{"formula": "ilmenite FeTiO3", "sg": "R-3", "xc": "B3LYP", "remark": "in the listed cell's axes, as a mean over any domains of the calculated P-1 structure", "elastic constant C11 [GPa]": 302, "elastic constant C12 [GPa]": 147, "elastic constant C13 [GPa]": 105, "elastic constant C33 [GPa]": 240, "elastic constant C44 [GPa]": 49.6, "elastic constant C66 [GPa]": 77.1}
{"formula": "rock-salt CrN", "sg": "Fm-3m", "xc": "vdW-DF2", "remark": "in the listed cell's axes, as a mean over any domains of the calculated Pmmn structure", "elastic constant C11 [GPa]": 456, "elastic constant C12 [GPa]": 98.5, "elastic constant C13 [GPa]": 98.5, "elastic constant C33 [GPa]": 456, "elastic constant C44 [GPa]": 124, "elastic constant C66 [GPa]": 124, "expt.": "CrN (Fm-3m): C11 = 540 GPa (film, X-ray diffraction strain analysis of a polycrystalline coating)"}